DFT results

formula	space group	system	method	remark	result	lab value
Ta5NbN6 (tantalum niobium nitride)	P-62m	(10-10) face, t_film = 13.5 Å	GGA-PBEsol	-	mean distance to the nearest neighbour 2.040 Å; distance between the film's outermost nuclei 12.57 Å; shortest distance between two atoms 1.946 Å	-
double perovskite LiSr2ReO6	I4/m	-	DFT-LDA	-	volume 11.5 Å³ per atom	-
CdHfO3 (cadmium hafnium oxide)	C2/m	-	GGA-PBEsol	-	density 8.295 g/cm³; lattice constant b 3.255 Å; lattice constant c 7.249 Å; β of the conventional cell 106.7 °; mean distance from Hf to its 6 nearest neighbours 2.109 Å	-
ordered SnS1.5Te0.5	Ima2	chlorine substituting for sulfur (site 1 of 2), on 1 of 12 sublattice sites	r²SCAN	-	substitution energy -0.60 eV	-
SnWO4	I41md	neutral Sn vacancy, 24-atom cell, from the pure elements	LAK	doubtful: it includes the strain energy of another functional's geometry	formation energy -0.99 eV	-
TaWS2Se2	P3m1	arsenic substituting for selenium (next to 3 Ta), 12.5% As substitution	PBE+D3(BJ)	-	lattice constant a 3.272 Å; lattice constant c 12.44 Å; mean distance from the doped site to its 3 nearest neighbours 2.663 Å; change in volume per atom -0.578 %	-
WGeSi (110)	I4mm	t_film = 6.9 Å	vdW-DF	doubtful: it includes the strain energy of another functional's geometry	surface energy 1.70 J/m²	-
ordered Hf0.5Ti0.5O2	Pc	neutral hydrogen interstitial defect, 24-site supercell, all Δμ = 0 relative to the elemental phases	r²SCAN	-	formation energy 1.14 eV	-
CaGa2P2	P63/mmc	(11-20) surface, 5.8 Å film	GGA-PBE	-	mean distance to the nearest neighbour 2.436 Å; distance between the film's outermost nuclei 4.065 Å; shortest distance between two atoms 2.277 Å	-
AlH3 (aluminum hydride)	Pnnm	(010) face, t_film = 3.7 Å	MACE-MPA-0 (machine-learned potential)	-	surface energy 0.51 J/m²	-
VSnSe2S2	-	isolated sheet	GGA-PBEsol	-	work function 5.55 eV	-
C54 TiGe2	Fddd	(010) surface, 8.5 Å film	GGA-PBEsol	-	work function 4.49 eV	-
MoSeTe	P-3m1	isolated sheet, layer count 2	DFT-LDA	-	hole mass (harmonic mean over directions) 0.841 m_e	-
PtTe (platinum telluride)	R-3m	-	PET-OMat-S (machine-learned potential)	doubtful: it includes the strain energy of another functional's geometry	formation energy -0.34 eV per atom	-
GaAlNP	Pmm2	neutral vacancy on the phosphorus sublattice, 32-site supercell, all Δμ = 0 relative to the elemental phases	PET-OMat-S (machine-learned potential)	-	formation energy 1.27 eV	-
Heusler MnCo2Si	-	aluminum substituting for silicon, on 1 of 8 sublattice sites	GGA-PBEsol	doubtful: the average over energy may be far from the value at the Fermi level itself, and can even change the other way	spin polarisation near the Fermi level 65.42 %	-
BeAlCo2	Fm-3m	-	PET-OMat-S (machine-learned potential)	-	bulk modulus 184 GPa	-
SnBiSbTe4	R3m	isolated sheet, layer count 2	HSE	doubtful	ionization energy 5.04 eV	-
CaMg2Sb2	P-3m1	-	GGA-PBEsol	-	volume 27.8 Å³ per atom	volume = 28.51 Å³/atom (diffraction)
InAl3Ga2N6 (indium aluminum gallium nitride)	Cm	-	PET-MAD-S 1.6 (machine-learned potential)	-	shear modulus (Hill average) 107.4 GPa; Young's modulus (Hill average) 271.1 GPa; energy of mixing from InGa5N6 and InAl5N6 in the Cm structure -3.105 meV/atom	-
demicheleite-(I) (BiSI)	-	phosphorus substituting for sulfur, on 1 of 8 sublattice sites	MACE-MPA-0 (machine-learned potential)	doubtful: it includes the strain energy of another functional's geometry	substitution energy 1.59 eV	-
Na3Bi	Fm-3m	(110) surface, 8.1 Å film	PBEsol+D3(BJ)	doubtful: it includes the strain energy of another functional's geometry	surface energy 0.64 J/m²	-
Sc2TaNbO8	Cm	-	GGA-PBE	doubtful	electron effective mass 2.01 electron masses	-
TaSe2	P63/mmc	sheet, 4 layers	PBE+D3(BJ)	-	mean distance to the nearest neighbour 2.596 Å; height between the outermost atoms 22.44 Å; mean spacing of the layers 6.354 Å	-
ordered ZnS0.2Se0.4Te0.4	R3m	-	AM05	-	computed band gap 0.62 eV	-
Sb2Se2Te	R3m	isolated sheet, layer count 3	DFT-LDA	doubtful	electron affinity 4.58 eV	-
rocksalt ScBi (001)	-	t_film = 15.0 Å	GGA-PBEsol	-	work function 4.21 eV	-
Cr	Im-3m	(111) surface, 9.9 Å film	RPBE	doubtful: it includes the strain energy of another functional's geometry	surface energy 3.23 J/m²	Cr (Im-3m): mean surface energy = 2.3 J/m² (at the melting point)
ordered Ga0.5Al0.5As (11-20)	P3m1	t_film = 4.0 Å	PBE+D4	-	electron affinity 3.71 eV	-
Mg3ZnS4	P-6m2	(11-20) surface, 4.2 Å film	GGA-PBEsol	-	electron affinity 3.34 eV	-
YTeF (100)	P4/nmm	t_film = 8.1 Å	GGA-PBE	-	surface energy 0.30 J/m²	-
HfGeSi4N8	Pm	-	GGA-PBEsol	-	electron effective mass 0.72 electron masses	-